Computed values

BLYP predicts that 2H-tungsten diselenide (remark: it relaxed far from the starting structure) has a V/N of 43 Å³/atom. In experiments on it, the volume is 20.26 Å³/atom (diffraction).

vdW-DF3-opt2 predicts that hexagonal Bi3(TeO6)(BO3) (space group P6_3, No. 173) has a V/N of 14 Å³/atom. Measurements on Bi3(TeO6)(BO3) (P63) find a volume of 13.97 Å³/atom (293 K, diffraction).

r2SCAN+D3 predicts that orthorhombic zinc germanium nitride has a unit cell dimension a of 5.429 Å, a b of 6.403 Å and a lattice constant c of 5.171 Å. Measurements on it find a = 6.44, b = 5.467, c = 5.191 Å (ordered orthorhombic, wurtzite-derived, Pna21 setting, x-ray diffraction, on the paper's own axes).

DFT (LDA) predicts that C15 ZrFe2 has a rigidity modulus μ of the isotropic aggregate of 71.2 GPa, an orientation-averaged Young's modulus of 192 GPa, an orientation-averaged Poisson's ratio of 0.345, an elastic stiffness c11 of 276 GPa, an elastic stiffness c12 of 172 GPa and an elastic stiffness c13 of 172 GPa. Experimentally, ZrFe2 (Fd-3m) has a shear modulus of 75.6 GPa (longitudinal and transverse sound velocities), a Young's modulus of 186 GPa (polycrystal, sound velocities) and a Poisson's ratio of 0.26 (polycrystal, derived from the sound-velocity E and G of Okada et al.).

r2SCANh predicts that cubic tin telluride has a V/N of 32 Å³/atom. Measurements on it find a volume of 31.45 Å³/atom (diffraction).

B3LYP predicts that rhombohedral CsGeCl3 (space group R3m) (on the r2SCAN+rVV10 structure) (remark: it relaxed far from the starting structure) has a calculated minimum direct band gap of 2.96 eV.

AM05 gives orthorhombic sodium metasilicate (space group Cmc2_1, No. 36) a calculated VBM–CBM gap of 4.0 eV.

OFR2 gives tetragonal triuranium silicide a ΔEf of -0.2 eV/atom. Experiment gives U3Si (I4/mcm) a formation enthalpy of -105 kJ/mol (at 298 K, by calorimetry).